Computed values

- wurtzite InN, (10-10) face, film thickness 6.1 Å: PBE electron affinity 4.29 eV; vs experiment: InN (P63mc): electron affinity 5.8 eV
- Ga2AlSb3 (No. 20), (110) face, film thickness 17.4 Å: r²SCAN+D3(BJ)-ATM electron affinity 4.07 eV
- ordered ZnS0.5Se0.5 (No. 160), (11-20) face, film thickness 7.9 Å: HSE06@PBE electron affinity 3.51 eV
- w-BN (P63mc), (10-10) surface, 11.1 Å film: HSE06@PBE electron affinity 1.98 eV; vs experiment: BN (cubic, F-43m): electron affinity -0.3 eV
- Mg6SeTe5 (P-3m1), (10-10) surface, 7.1 Å film: revPBE electron affinity 2.77 eV
- Si3N4, (0001) slab, ≈7 Å thick, N → P substitution at the outermost N sites: HSE06@PBE electron affinity 3.90 eV
- ordered Si0.5Sn0.5 (No. 186), (10-10) face, 11.0 Å thick hydrogen-passivated film: PBE electron affinity 3.63 eV
- orthorhombic GeS (Pnma), sheet, 3 layers: LDA electron affinity 3.96 eV; vs experiment: GeS (Pnma): electron affinity 4.11 eV (photoemission ionisation energy minus band gap)